{"compound": "4H-I2Pb", "method": "PET-OMAD-S+D3(BJ) (machine-learned potential)", "average volume per atom [Å3/atom]": 37.8, "lab value": "volume = 41.84 Å³/atom (diffraction)"}